First-principles data

Within PBEsol+D3, ordered In0.5Ga0.25Al0.25Sb0.75As0.25 (P1, triclinic) (-2% isotropic strain within the (001) plane) (remark: doubtful: the gap is so narrow that the bands may be crossed or inverted) is found to have a calculated lowest direct band-gap energy E_dir of 0.126 eV.
Within WC, ordered Na0.5Li0.5AuPbTe2 (P2, monoclinic) is found to have a calculated lowest direct band-gap energy E_dir of 1.333 eV.
Au3PS4 (Pmn2_1, orthorhombic) was studied in HSEsol, where its calculated lowest direct band-gap energy E_dir equals 2.279 eV.
CdPb3S3Se (Pmmm, orthorhombic) was studied in evGW0@r2SCAN, where its calculated lowest direct band-gap energy E_dir equals 0.681 eV.
In experiments on unstrained MgTe (F-43m), the band gap is 3.5 eV (quoted in the Experimental column of Table 1). Within LDA, MgTe (F-43m) (-1.2% uniaxial strain along [001]) is found to have a calculated lowest direct band-gap energy E_dir of 2.378 eV.
Within LDA, SrAlAuS3 (Cmcm, orthorhombic) is found to have a calculated lowest direct band-gap energy E_dir of 1.320 eV.
MgIn2SnO6 (P-3m1, trigonal) was studied in SOGGA11, where its calculated lowest direct band-gap energy E_dir equals 0.575 eV.
orthorhombic perovskite strontium zirconium oxide (Pnma, orthorhombic) (+2% isotropic strain within the (001) plane) was studied in GW (G₀W₀@r2SCAN), where its calculated lowest direct band-gap energy E_dir equals 5.334 eV.
In the lab, AlN (P63mc) shows a band gap of 6.2 eV (adamantine, 300 K). Within DD-r2SCANH, w-aluminum nitride is found to have a calculated lowest direct band-gap energy E_dir of 6.670 eV.
Within HSE06, NaICl2 (P6_3/mmc, hexagonal) is found to have a calculated lowest direct band-gap energy E_dir of 2.435 eV and a harmonic mean of the directional hole effective masses of 1.231 m_e.
As measured, unstrained SiC (cubic, F-43m) has a smallest direct gap of 6.0 eV (300 K). Within evGW@r2SCAN, SiC (P42/mnm) (-1% uniaxial strain along [100]) is found to have a calculated lowest direct band-gap energy E_dir of 4.082 eV.
Within HSE06, CdZn2SeTe2 (I-4m2, tetragonal) is found to have a calculated lowest direct band-gap energy E_dir of 1.692 eV and a harmonic mean of the directional hole effective masses of 0.247 m_e.
BeZnSe2 (I-42d, tetragonal) was studied in DD-r2SCANH, where its calculated lowest direct band-gap energy E_dir equals 3.986 eV.
Within evGW0@PBEsol, AlWN3 (Ama2) is found to have a calculated lowest direct band-gap energy E_dir of 3.196 eV.
ordered Sc0.4In0.4Al0.2N (R-3m, rhombohedral) was studied in PBEsol, where its calculated lowest direct band-gap energy E_dir equals 1.884 eV.
ordered Sc0.25Al0.75N (Amm2, orthorhombic) (biaxially strained by +2% in the (010) plane, cell otherwise fixed) was studied in HSE06, where its calculated lowest direct band-gap energy E_dir equals 4.335 eV.
Within N12-SX, SrO4Br2 (Ccce, orthorhombic) (fixed SrO4Cl2 cell) is found to have a calculated lowest direct band-gap energy E_dir of 3.525 eV.
Within GW (G₀W₀@HSE06), SiBr2Cl (C2/m, monoclinic) (at 0.5 GPa) is found to have a calculated lowest direct band-gap energy E_dir of 7.191 eV.
ordered MgS0.25Te0.75 (Cm, monoclinic) (+2% isotropic strain within the (001) plane) was studied in PBE0, where its calculated lowest direct band-gap energy E_dir equals 3.247 eV.
ordered In0.5Al0.5As0.25Sb0.75 (Pmm2, orthorhombic) was studied in GW (G₀W₀@PBEsol), where its calculated lowest direct band-gap energy E_dir equals 0.822 eV.
Within PBE0-1/3, SO3 (P21/c) (+1% biaxial strain in the (010) plane) is found to have a calculated lowest direct band-gap energy E_dir of 9.323 eV.
Within ωB97X, Al3P2As (P3m1, trigonal) (+0.75% isotropic strain within the (0001) plane) is found to have a calculated lowest direct band-gap energy E_dir of 7.679 eV.
Within HSE06, HfIrAs (F-43m) (on the lattice of TiIrAs) is found to have a calculated lowest direct band-gap energy E_dir of 1.092 eV.
magnesium boron nitride (Mg3BN3) (P4/mmm, tetragonal) ([001] axis strained by +2%, remaining dimensions unchanged) was studied in r²SCAN, where its calculated lowest direct band-gap energy E_dir equals 1.000 eV.
Al3BP4 (P-4m2) was studied in HSE06, where its calculated lowest direct band-gap energy E_dir equals 1.746 eV.
Zr2Pt2PbSi (R3m) was studied in HLE17, where its calculated lowest direct band-gap energy E_dir equals 1.018 eV.
NaRb2TlF6 (R-3, rhombohedral) (-0.75% isotropic strain within the (0001) plane) was studied in HSE06, where its calculated lowest direct band-gap energy E_dir equals 5.697 eV.
When unstrained InSe (P-6m2) is measured, the band gap is 1.31 eV (4 K, near-band-edge photoluminescence peak). ε-indium monoselenide (uniaxial strain ∥ [11-20]: +1.5%) was studied in HSE06+D3, where its calculated lowest direct band-gap energy E_dir equals 1.104 eV, its E_strained − E_unstrained equals 1.210 meV/atom and its uniaxial stress (+ tensile, − compressive) equals 0.862 GPa.
Within HSE06, α-PbO2 (Pbcn) (+1% uniaxial strain along [100]) is found to have a calculated lowest direct band-gap energy E_dir of 0.349 eV, an E_strained − E_unstrained of 0.451 meV/atom and a uniaxial stress (+ tensile, − compressive) of 1.042 GPa.
ordered Ge0.5Si0.5O2 (I4_1md, tetragonal) (uniaxial strain ∥ [110]: -1%) was studied in PBE0, where its calculated lowest direct band-gap energy E_dir equals 6.051 eV.
K2CaMgAs2 (P-4m2, tetragonal) was studied in TPSSh, where its calculated lowest direct band-gap energy E_dir equals 1.996 eV.
ordered Sc0.625Ga0.375N (P4mm, tetragonal) was studied in DD-RSH-CAM, where its calculated lowest direct band-gap energy E_dir equals 1.697 eV.